Simulation summary

W substituting for Ta (site 1 of 5) in Ta5Nb5C2N3 (P3m1) (20% W) was studied in r²SCAN+rVV10, where its density of states within about 0.4 eV of the Fermi level equals 0.392 states/eV per atom.
Within r²SCAN+SOC, NiLaGe3 (I4mm, No. 107) is found to have a density of states within about 0.4 eV of the Fermi level of 0.250 states/eV per atom.
Within mBEEF, a neutral platinum-on-silver antisite (PtAg) in Ga2AgPt2 (P4/mbm, No. 127) (30-site supercell, all Δμ = 0 relative to the elemental phases) (remark: doubtful: it includes the strain energy of another functional's geometry) is found to have a formation energy of 0.2 eV.
Within PET-OMat-S (machine-learned potential), ZnRhSc2 (P4/mmm, No. 123) is found to have a bulk modulus of 98 GPa.
Within r²SCAN+rVV10, a neutral lithium interstitial (Li_i) in cubic perovskite thallium manganese chloride (calculated in a cell of 30 atoms) is found to have a net spin moment of the cell of 1 μB and a largest spin moment on one atom of 4.464 μB.
a Bi2Ti2Sr2OF2(100) slab (I4/mmm, No. 139) (6.1 Å thick layer) was studied in r2SCAN meta-GGA, where its surface energy equals 0.9 J/m².
A neutral Al vacancy in VAl2Cl8 (C2/c) (44-atom cell) was studied in BEEF-vdW, where its net spin moment of the cell equals 9 μB and its largest spin moment on one atom equals 2.539 μB.
Within SG4, CdZnZr4Mg4 (Cmmm, No. 65) is found to have a volume of 21 Å³ per atom.
Within r2SCAN meta-GGA, substitutional nickel on the copper site (NiCu) in CuRhTi6 (Fmmm, No. 69) (sublattice concentration 1/4) is found to have a substitution energy of -0.5 eV.
Ag2Ba2S2Se (C2/m, No. 12) was studied in r2SCAN meta-GGA, where its volume equals 29 Å³ per atom.
V2Hf2C3 (C2/m, No. 12) was studied in HSE06 hybrid DFT, where its density of states within about 0.2 eV of the Fermi level equals 0.269 states/eV per atom.
Within r²SCAN+D3(BJ), MoZrHfS6 (P312, No. 149) is found to have a volume of 20 Å³ per atom.
Within r²SCAN+SOC, substitutional cesium on the barium site (CsBa) in SnHgBaS4 (Ama2, No. 40) (sublattice concentration 1/4) is found to have a substitution energy of 3.9 eV.
Na2TaBiO6 (R3) was studied in HSE06 hybrid DFT, where its calculated widest gap near the Fermi level equals 2.731 eV and its calculated gap between filled and empty levels equals 2.731 eV.
A neutral Cu-on-Sn antisite in a sheet of Cu2SnBr6 (36-atom cell, from the pure elements) was studied in DFT-LDA (remark: doubtful: it includes the strain energy of another functional's geometry), where its formation energy equals 2.3 eV.
Within HSEsol, substitutional antimony on the silicon site (SbSi) (site 1 of 6) in Ni2PdSi3 (P4mm, No. 99) (sublattice concentration 1/24) is found to have a density of states within about 0.4 eV of the Fermi level of 0.266 states/eV per atom.
A sheet of ZnSnSSe (P3m1, No. 156) (2 layers thick) was studied in GLLB-SC, where its hole mass (harmonic mean over directions) equals 2.266 m_e.
Within r²SCANh, substitutional cesium on the rubidium site (CsRb) in vacancy-ordered double perovskite rubidium hexaiodopalladate (sublattice concentration 1/8) is found to have a calculated widest gap near the Fermi level of 0.581 eV and a calculated gap between filled and empty levels of 0.581 eV.
Within HSE06+D3, magnesium telluride (R-3m, No. 166) is found to have a calculated smallest direct gap of 3.013 eV. When MgTe (F-43m) is measured, the band gap is 3.67 eV (2 K).
Sn2Ni (Pnma, No. 62) was studied in MACE-MPA-0 (machine-learned potential), where its volume equals 21 Å³ per atom.
Within optPBE-vdW, Zr substituting for Hf (site 1 of 2) in Hf3FePt12 (P4/mmm) (1 in 6) is found to have a density of states within about 0.4 eV of the Fermi level of 0.534 states/eV per atom, a spin polarisation near the Fermi level of -29.46 %, a net spin moment of the cell of 9.495 μB and a largest spin moment on one atom of 3.356 μB.
Within GGA-PBEsol, substitutional copper on the palladium site (CuPd) in a sheet of SnPdSe4 (sublattice concentration 1/6) is found to have a lattice constant a of 3.740 Å, a lattice constant b of 6.412 Å, a height between the outermost atoms of 3.031 Å, a mean distance from the doped site to its 6 nearest neighbours of 2.505 Å and a change in area per atom of -0.796 %.
Within MS1, vanadium dioxide(R) is found to have a density of states within about 0.4 eV of the Fermi level of 0.373 states/eV per atom, a spin polarisation near the Fermi level of 99.80 % and a largest spin moment on one atom of 1.118 μB.
Within WC, Sc4AsTeSe3 (Cm, No. 8) (remark: doubtful: it includes the strain energy of another functional's geometry) is found to have an energy of mixing from Sc4AsSe4 and Sc4AsTe4 in the I4/m structure of 20.95 meV/atom.
A neutral O interstitial in SrCuGa6 (P4/mmm) (32-atom cell) was studied in r2SCAN meta-GGA, where its largest shift of a host atom equals 0.367 Å.
a Mo2TiZr3N6(110) slab (C2/m, No. 12) (8.9 Å thick layer) was studied in GGA-PBEsol, where its surface energy equals 1.6 J/m².
Within GGA-PBEsol, Sc4STe5 (C2/m, No. 12) is found to have a density of states within about 0.2 eV of the Fermi level of 0.294 states/eV per atom, a shear modulus (Hill average) of 25.12 GPa, a Young's modulus (Hill average) of 62.52 GPa, a Poisson's ratio (Hill average) of 0.244, a longitudinal speed of sound in a polycrystal of 3.717 km/s and a transverse speed of sound in a polycrystal of 2.163 km/s.
Within BEEF-vdW, a neutral missing phosphorus atom (VP) (next to 4 Al) in Al4GaP2As3 (Imm2, No. 44) (calculated in a cell of 30 atoms) is found to have a calculated widest gap near the Fermi level of 0.573 eV.
Ti3TaSi4 (Cmc2_1, No. 36) was studied in HSE12s+SOC, where its volume equals 15 Å³ per atom.
Within GGA-PBEsol, substitutional antimony on the tin site (SbSn) in SnAgSc (P6_3mc, No. 186) (sublattice concentration 1/12) is found to have a substitution energy of 0.0 eV.
A neutral missing zinc atom (VZn) (site 2 of 2) in ZnCd2S3 (Cm, No. 8) (calculated in a cell of 36 atoms) was studied in HSE06 hybrid DFT, where its calculated widest gap near the Fermi level equals 1.902 eV, its net spin moment of the cell equals 2 μB and its largest spin moment on one atom equals 0.252 μB.
Ca substituting for Sc (site 2 of 2) in ScInN2 (P3m1) (1 in 8) was studied in r2SCAN meta-GGA, where its calculated widest gap near the Fermi level equals 1.373 eV and its calculated gap between filled and empty levels equals 0.000 eV.